Simulation summary

Formula  Space group  System  Functional  Volume [Å³/atom]  measured
BaMg  P4/mmm  -  MACE-MPA-0 (machine-learned potential)  40.6  -
HfZrTiSe6  P312  at 0.5 GPa  vdW-DF-cx  22.9  -
PdSn4  Ccce  -  r²SCAN  24.2  volume = 23.55 Å³/atom (diffraction)
TaMn4Os  F-43m, #216  -  MS0  11.9  -
Nb2MoAu  Fm-3m, #225  -  LDA  16.6  -
Al4P2AsSb  R3m, #160  under 2 GPa pressure  LDA  22.0  -
Ba4SnSiTe8  Pm, #6  -  MACE-MPA-0 (machine-learned potential)  39.8  -
Ga4TeSe2S  Cm  -  r2SCAN+D3(BJ)  25.3  -
Ta5NbC4  P4/m, #83  -  r²SCAN  12.0  -
CoCuPd8  Cmmm  at 9 GPa  r²SCAN  13.7  -
half-Heusler ZrPdSn  -  (111) biaxial strain, ε = -1%  HSE06  21.0  unstrained ZrPdSn (F-43m): volume = 21.05 Å³/atom (diffraction)
monoclinic dicopper tin trisulfide  -  under 9 GPa pressure  PBEsol  17.8  Cu2SnS3 (Cc) at ambient pressure: volume = 20.11 Å³/atom (diffraction)
Rh4Ni  Immm, #71  -  PBEsol  13.0  -
Sn2SSe3  Pmn2_1, #31  -  rev-vdW-DF2  26.2  -
Fr2GeCl4  I4/mmm, #139  -  PET-MAD-S 1.6 (machine-learned potential)  34.5  -
AuAgSn4  P2/m, #10  -  HSE06  25.4  -
titanium monoarsenide  P6_3/mmc, #194  under 5 GPa pressure  PBEsol  16.2  -
ZrRhAg2  I4/mmm, #139  -  MS2  16.7  -
AgNi2Ga  P4/mmm, #123  -  TM  12.7  -
antiperovskite Ca3SnO  -  -  PET-OMAD-S (machine-learned potential)  21.7  volume = 22.59 Å³/atom (diffraction)
InGa2Te2Se  Cm, #8  -  r2SCAN+D3(BJ)  30.7  -
strontium carbonate  C2/m, #12  -  MS-PBEl  14.2  SrCO3 (Pnma): volume = 12.84 Å³/atom (diffraction)
V2Co3Al  P4/mmm  -  HSE06  12.1  -
Al5P4Sb  I-4  -  GFN1-xTB (tight binding)  21.9  -
TaNb2IrNi2  I4/mmm  -  r²SCAN  14.7  -
SbBiTeSe2  Cm, #8  -  PET-MAD-S 1.6+D3(BJ) (machine-learned potential)  30.2  -
TiZr4Zn3  P4/mmm, #123  -  PET-OMat-S (machine-learned potential)  19.1  -
zinc metasilicate  Pm-3m, #221  -  rigid-ion Morse (force field)  9.1  ZnSiO3 (C2/c): volume = 11.05 Å³/atom (diffraction)
MgCd2BeS4  Pm, #6  -  r²SCAN  21.7  -
TaNbAu10  C2/m, #12  -  PBEsol  17.1  -
RbLaSe2  R-3m, #166  -  LDA  31.8  volume = 33.60 Å³/atom (153 K, diffraction)
L12 Pd3Sn  Pm-3m, #221  -  PBEsol  15.7  volume = 15.61 Å³/atom (diffraction)